[hybrid DFT (HSE06)] trigonal SrNiTeO6 (space group P312, No. 149): electronic contribution to the dielectric constant = 4.28, index of refraction (n) = 2.07, refractive index anisotropy (Δn) = 0.442, normal-incidence reflectance below the band gap = 0.121, optical polarizability = 14.8 Å³ per formula unit
[r2SCAN and r2SCAN+rVV10] monoclinic SnNSe (space group P2_1/c, No. 14) (remark: has imaginary modes): electronic contribution to the dielectric constant = 10.8, index of refraction (n) = 3.29, refractive index anisotropy (Δn) = 2.000, normal-incidence reflectance below the band gap = 0.285, optical polarizability = 15.2 Å³ per formula unit, highest LO frequency of the IR-active modes = 208 cm-1
[hybrid DFT (HSE06)] monoclinic FeBr2 (space group C2/m, No. 12): electronic contribution to the dielectric constant = 3.93, index of refraction (n) = 1.98, refractive index anisotropy (Δn) = 0.225, normal-incidence reflectance below the band gap = 0.108, optical polarizability = 9.02 Å³ per formula unit
[hybrid DFT (HSE06)] monoclinic Sc2O2(SeO3) (space group P2_1/c, No. 14): electronic contribution to the dielectric constant = 3.51, index of refraction (n) = 1.87, refractive index anisotropy (Δn) = 0.080, normal-incidence reflectance below the band gap = 0.092, optical polarizability = 11.7 Å³ per formula unit
[hybrid DFT (HSE06)] monoclinic Y2MnFeO6 (space group P2_1/c, No. 14): electronic contribution to the dielectric constant = 5.00, index of refraction (n) = 2.24, refractive index anisotropy (Δn) = 0.069, normal-incidence reflectance below the band gap = 0.146, optical polarizability = 15.4 Å³ per formula unit
[hybrid DFT (HSE06)] orthorhombic Ba2HgS5 (space group Pnma, No. 62): electronic contribution to the dielectric constant = 4.76, index of refraction (n) = 2.18, refractive index anisotropy (Δn) = 0.123, normal-incidence reflectance below the band gap = 0.138, optical polarizability = 29.1 Å³ per formula unit
[hybrid DFT (HSE06)] tetragonal Mg2SiO4 (space group I-42d, No. 122): electronic contribution to the dielectric constant = 2.61, index of refraction (n) = 1.62, refractive index anisotropy (Δn) = 0.011, normal-incidence reflectance below the band gap = 0.055, optical polarizability = 6.46 Å³ per formula unit [measured: Mg2SiO4 (forsterite): refractive index 1.67 (at 589 nm, single value for birefringent crystal); Mg2SiO4 (forsterite, Pnma): size of the birefringence 0.035 (at 589 nm)]
[hybrid DFT (HSE06)] La5AgSe8 (space group I-4): electronic contribution to the dielectric constant = 8.16, index of refraction (n) = 2.86, refractive index anisotropy (Δn) = 0.020, normal-incidence reflectance below the band gap = 0.232, optical polarizability = 61.8 Å³ per formula unit
[hybrid DFT (HSE06)] Sr2VO4 (space group P21/c): electronic contribution to the dielectric constant = 3.51, index of refraction (n) = 1.87, refractive index anisotropy (Δn) = 0.057, normal-incidence reflectance below the band gap = 0.092, optical polarizability = 11.5 Å³ per formula unit [measured: Sr2VO4 (I4/mmm): electronic permittivity 5.83 (polycrystal, 280 K, Lorentz fit to infrared reflectivity)]
[DFT (r2SCAN)] Zn2PdO4 (space group Imma): electronic contribution to the dielectric constant = 6.37, ionic dielectric constant ε_ion = 5.73, index of refraction (n) = 2.52, refractive index anisotropy (Δn) = 0.375, normal-incidence reflectance below the band gap = 0.187, optical polarizability = 11.8 Å³ per formula unit
[hybrid DFT (HSE06)] orthorhombic KCa4(BO3)3 (space group Ama2, No. 40): electronic contribution to the dielectric constant = 2.89, index of refraction (n) = 1.70, refractive index anisotropy (Δn) = 0.037, normal-incidence reflectance below the band gap = 0.067, optical polarizability = 18.2 Å³ per formula unit
[hybrid DFT (HSE06)] monoclinic Ba2GdMoO6 (space group C2/m, No. 12): electronic contribution to the dielectric constant = 4.63, index of refraction (n) = 2.15, refractive index anisotropy (Δn) = 0.021, normal-incidence reflectance below the band gap = 0.133, optical polarizability = 19.8 Å³ per formula unit
[hybrid DFT (HSE06)] Cd3Se2S (space group Cc): electronic contribution to the dielectric constant = 5.78, index of refraction (n) = 2.40, refractive index anisotropy (Δn) = 0.002, normal-incidence reflectance below the band gap = 0.170, optical polarizability = 23.9 Å³ per formula unit
[hybrid DFT (HSE06)] rhombohedral Sr4HfO6 (space group R-3c, No. 167): electronic contribution to the dielectric constant = 3.51, index of refraction (n) = 1.87, refractive index anisotropy (Δn) = 0.047, normal-incidence reflectance below the band gap = 0.092, optical polarizability = 18.7 Å³ per formula unit
[DFT (r2SCAN)] 6H-Ba3SrTa2O9: electronic contribution to the dielectric constant = 3.71, ionic dielectric constant ε_ion = 15.9, index of refraction (n) = 1.93, refractive index anisotropy (Δn) = 0.085, normal-incidence reflectance below the band gap = 0.100, optical polarizability = 28.1 Å³ per formula unit
[DFT (r2SCAN)] trigonal Tl4V2O7 (space group P-3m1, No. 164): electronic contribution to the dielectric constant = 5.00, ionic dielectric constant ε_ion = 19.6, index of refraction (n) = 2.24, refractive index anisotropy (Δn) = 0.155, normal-incidence reflectance below the band gap = 0.146, optical polarizability = 32.4 Å³ per formula unit